First-principles data

When unstrained LiFePO4 (olivine, Pnma) is measured, the ordered moment is 3.93 μB (single crystal, for Fe, 10 K, single-crystal neutron diffraction). olivine LiFePO₄ (+0.5% equibiaxial strain in (001)) was studied in PBEsol, where its largest atomic spin magnetic moment equals 3.585 Bohr magnetons, its strain energy per atom equals 0.194 meV/atom and its mean in-plane stress (negative in compression) equals 1.019 GPa.
Within PBEsol, monoclinic CrTiCN (Cm) is found to have a total magnetic moment per atom of 0.00 μB per atom.
When AgCl (Fm-3m) is measured, the highest zone-centre phonon is 119 cm⁻¹ (25 K, far-infrared reflection). Within GFN1-xTB (tight binding), hexagonal AgCl (P6₃mc) (remark: without LO-TO splitting) is found to have a top zone-centre optical mode of 225 1/cm.
tetragonal Mg₂GePBr₃ (P4/mmm) was studied in PET-OMAD-S (machine-learned potential), where its volume equals 22.9 Å3/atom.
Within PBEsol, monoclinic Al₄PAs₂Sb (Pm) is found to have a bulk modulus B of 69 GPa.
Within LDA, MoReS2Se2 (P-6m2) (+1% biaxial strain in the (0001) plane) is found to have an electronic density of states near the Fermi level (within about 0.2 eV) of 0.552 states/eV per atom.
Within LDA, ScInN2 (I41/amd) is found to have an effective mass of electrons of 0.21 m_0.
Within CHGNet 0.3.0 (machine-learned potential), CuAu-ordered InGaSb2 (P-4m2) is found to have a frequency of the lowest Γ-point optical mode (negative values denote imaginary frequencies) of 38.32 1/cm.
Within rVV10, WMoSe2Te2 (P3m1) (+0.75% biaxial strain in the (0001) plane) (remark: without LO-TO splitting) is found to have a top zone-centre optical mode of 314 1/cm.
Within PET-OMat-S (machine-learned potential), orthorhombic GeHfO₃ (Amm2) (remark: without LO-TO splitting) is found to have a top zone-centre optical mode of 608 1/cm.
monoclinic Na₂ZnTe₂ (P2₁/c) was studied in MS2, where its calculated band-gap energy equals 2.06 eV.
NaCl-type TbAs (under biaxial strain of -2.25% in the (001) plane, other dimensions fixed) was studied in PBEsol, where its total magnetic moment per atom equals 2.99 μB per atom.
Within PBE+D3(BJ), Al3Sn (I4/mmm) is found to have a DOS at the Fermi level of 0.394 states/eV per atom and a Fermi-surface average of vF of 13.51 10⁵ m/s.
Within PBE, tetragonal Al₄As₃PO₁₆ (I4̄) ([001] axis strained by +3%, remaining dimensions unchanged) (remark: doubtful) is found to have a mh* (harmonic average over directions) of 8.236 m_0.
SnSi3O8 (C2/m) (+1.5% shear strain between [100] and [010]) was studied in PBE, where its mh* (harmonic average over directions) equals 1.360 m_0, its strain energy per atom equals 1.071 meV/atom and its shear stress equals 2.517 GPa.
LiCa2InO4 (P4/mmm) was studied in MACE-MPA-0 (machine-learned potential), where its volume equals 13.7 Å3/atom.